{"formula": "Ti2GeC MAX phase", "sg": "P63/mmc", "xc": "DFT-PBEsol", "a-axis lattice constant [Å]": 3.052, "cell length c [Å]": 12.892, "experiment": "a = 3.07, c = 12.93 Å (MAX phase)"}
{"formula": "orthorhombic Co₂SiO₄", "sg": "Pnma", "xc": "rev-vdW-DF2", "a-axis lattice constant [Å]": 10.037, "unit-cell parameter b [Å]": 5.913, "cell length c [Å]": 4.851, "experiment": "a = 10.286, b = 5.987, c = 4.779 Å (2 K, diffraction, on the paper's own axes)"}
{"formula": "NaAsSe2", "sg": "Pbca", "case": "on the r2SCAN+rVV10 structure", "xc": "G₀W₀@r²SCAN, plus r²SCAN's shift by spin-orbit coupling", "computed energy gap [eV]": 2.0, "experiment": "NaAsSe2 (Pc): band gap = 1.75 eV (powder, optical absorption edge)"}
{"formula": "inverse spinel CoGa₂O₄", "sg": "Imma", "xc": "B3LYP", "computed energy gap [eV]": 2.7, "experiment": "CoGa2O4 (spinel, Fd-3m): optical gap = 3.55 eV (single crystal, pseudo-direct, optical absorption)"}
{"formula": "B1 KF", "xc": "BEEF-vdW", "bulk modulus B [GPa]": 27, "experiment": "bulk modulus = 30.22 GPa (rocksalt, 298 K, isothermal, from compiled elastic constants)"}
{"formula": "Ba4Ge3S9Cl2", "sg": "P63", "xc": "B3LYP", "mean atomic volume [Å3/atom]": 31, "experiment": "volume = 27.96 Å³/atom (293 K, diffraction)"}
{"formula": "C15 ZrCo₂", "xc": "BEEF-vdW", "ΔEf [eV/atom]": -0.3, "experiment": "formation enthalpy = -107 kJ/mol (298 K, direct synthesis calorimetry)"}
{"formula": "ZrSeS", "sg": "P3m1", "case": "on the r2SCAN+rVV10 structure", "xc": "G₀W₀@r²SCAN, plus r²SCAN's shift by spin-orbit coupling", "computed energy gap [eV]": 1.5, "experiment": "ZrSeS (P-3m1): band gap = 1.46 eV (single crystal, n-type, approximate)"}
{"formula": "orthorhombic EuCdGeS₄", "sg": "Ama2", "xc": "optB86b-vdW", "ΔEf [eV/atom]": -1.0}
{"formula": "CoCO3", "sg": "R-3c", "xc": "vdW-DF3-opt2", "orientation-averaged shear modulus G [GPa]": 57.1, "aggregate Young's modulus [GPa]": 149, "polycrystalline Poisson's ratio ν": 0.310, "elastic constant C11 [GPa]": 249, "elastic constant C12 [GPa]": 116, "elastic constant C13 [GPa]": 83.9}
{"formula": "rock-salt YbSe", "sg": "Fm3̄m", "xc": "BEEF-vdW", "bulk modulus B [GPa]": 43, "experiment": "bulk modulus = 61 GPa (powder, high-pressure X-ray diffraction)"}
{"formula": "monoclinic NaB₃O₅", "sg": "P2₁/c", "xc": "HSEsol", "computed energy gap [eV]": 7.1}
{"formula": "type-II clathrate Na₃Si₁₇", "xc": "r²SCAN0", "a-axis lattice constant [Å]": 14.652, "experiment": "a = 14.717 Å (single crystal, X-ray diffraction from)"}
{"formula": "rhombohedral LiCa₃OsO₆", "sg": "R3̄c", "xc": "HSE06+D3", "spin contribution to the Os magnetic moment [μB]": 1.36, "experiment": "ordered moment = 2.2 μB (for Os, neutron powder diffraction)"}
{"formula": "antifluorite Na₂Te", "case": "lattice parameters and atomic positions from r2SCAN+rVV10", "xc": "PBE0", "computed energy gap [eV]": 3.6}
{"formula": "orthorhombic CsYCdSe₃", "sg": "Cmcm", "xc": "DFT-PBE", "ΔEf [eV/atom]": -1.4}
{"formula": "orthorhombic CsTmCdTe₃", "sg": "Cmcm", "xc": "optB88-vdW", "mean atomic volume [Å3/atom]": 37, "experiment": "volume = 36.54 Å³/atom (293 K, diffraction)"}
{"formula": "orthorhombic YF₃", "xc": "HSE06+D3", "mean atomic volume [Å3/atom]": 12, "experiment": "volume = 11.95 Å³/atom (diffraction)"}
{"formula": "orthorhombic Sr(N₃)₂", "sg": "Fddd", "xc": "r²SCAN+D4", "static relative permittivity": 6, "experiment": "static permittivity = 8.3"}
{"formula": "orthorhombic HgSO₄", "sg": "Pmn2₁", "xc": "revTPSS", "ΔEf [eV/atom]": -1.0, "experiment": "formation enthalpy = -704.17 kJ/mol (298 K)"}
{"formula": "cubic SiP₂O₇", "sg": "Pa3̄", "xc": "revPBE", "maximum phonon frequency at Γ with the non-analytical term correction [1/cm]": 1291}
{"formula": "alpha-Dy", "xc": "optB86b-vdW", "remark": "4f moments left out", "spin contribution to the Dy magnetic moment [μB]": 0.00, "experiment": "ordered moment = 9.5 μB (hexagonal, for Dy, neutron diffraction)"}
{"formula": "K2CuIn3Se6", "sg": "C2/c", "xc": "optB88-vdW", "a-axis lattice constant [Å]": 11.585, "unit-cell parameter b [Å]": 11.590, "cell length c [Å]": 21.454, "β [°]": 97.99}
{"formula": "tetragonal LaOCl", "sg": "P4/nmm", "xc": "DFT-HSE06", "ΔEf [eV/atom]": -3.3, "experiment": "formation enthalpy = -1014 kJ/mol (powder, average of published experimental values)"}
{"formula": "FeOCl", "sg": "Pmmn", "xc": "HSEsol", "computed Eg^dir [eV]": 3.24}
{"formula": "β-brass (CuZn)", "sg": "Pm-3m", "xc": "r²SCAN+rVV10", "mean atomic volume [Å3/atom]": 12, "experiment": "volume = 12.77 Å³/atom (diffraction)"}
{"formula": "orthorhombic SbSeI", "sg": "Pnma", "xc": "PBE+D3", "computed energy gap [eV]": 1.3, "experiment": "band gap = 1.66 eV"}
{"formula": "tetragonal V₅Si₃", "sg": "I4/mcm", "xc": "DFT-PBE", "spin contribution to the V magnetic moment [μB]": 0.00}
{"formula": "cubic NbN", "sg": "Fm3̄m", "xc": "r²SCAN-L", "ΔEf [eV/atom]": -1.1, "experiment": "NbN (phase not stated): formation enthalpy = -59 kcal/mol (298 K)"}
{"formula": "Ba2ZnV2O8", "sg": "P21/c", "case": "on the r2SCAN structure", "xc": "r²SCAN with independent particles and HSE06's gap, where absorption reaches 1 per μm", "computed Eg^opt [eV]": 5.19}
{"formula": "monoclinic Cu₂GeS₃", "case": "r2SCAN-optimized structure", "xc": "LC-ωPBE", "computed Eg^dir [eV]": 5.86, "experiment": "band gap = 1.59 eV (exciton photoluminescence)"}
{"formula": "rock-salt SrO", "sg": "Fm-3m", "case": "on the r2SCAN structure", "xc": "an optimally tuned hybrid with spin-orbit coupling", "computed Eg^dir [eV]": 5.81, "experiment": "smallest direct gap = 5.79 eV (at X, at an unstated temperature, by optical measurements, on a single crystal)"}